Computed values

- rock-salt UN: r²SCAN volume 14.8 Å³/atom [experiment: volume = 14.56 Å³/atom (diffraction)]
- PbSiO$_{3}$ (space group P2/c, no. 13): PBE0 volume 15.3 Å³/atom [experiment: volume = 14.79 Å³/atom (diffraction)]
- Ag$_{2}$PdO$_{2}$ (space group Immm, no. 71): revTPSS volume 13.3 Å³/atom [experiment: volume = 13.56 Å³/atom (diffraction)]
- Heusler Co2MnSi (space group Fm-3m): HSE06+D3 volume 10.6 Å³/atom [experiment: volume = 11.09 Å³/atom (diffraction)]
- CsSc(SeO$_{3}$)$_{2}$ (space group Pnma, no. 62): r²SCAN volume 17.4 Å³/atom [experiment: volume = 17.12 Å³/atom (298 K, diffraction)]
- PbVO$_{3}$Cl (space group Pnma, no. 62): PBE+D3 volume 16.1 Å³/atom
- rhombohedral AgTaO$_{3}$ (space group R3c, no. 161): r²SCAN volume 12.1 Å³/atom [experiment: volume = 12.10 Å³/atom (diffraction)]
- Li2TiGeO5 (space group P4/nmm): revPBE volume 11.5 Å³/atom